* wurtzite InAs: PBEsol+D3(BJ) atomic volume 27.2 Å³/atom [measured: InAs (F-43m): volume 27.79 Å³/atom (diffraction)]
* ScFeCl$_6$, 2D sheet, both in-plane lattice constants changed by +2%: DFT-PBE calculated bandgap 0.87 eV
* Pb2ZrTiO6 [R3m], +1% biaxial strain in the (0001) plane, other dimensions held: HSE03 calculated bandgap 3.91 eV
* rhombohedral InGaZnO$_4$ [R3m], -3.6% axial strain along [0001] at fixed cross-section: BLYP (remark: doubtful) m$_h$* (harmonic average over directions) 1.868 m0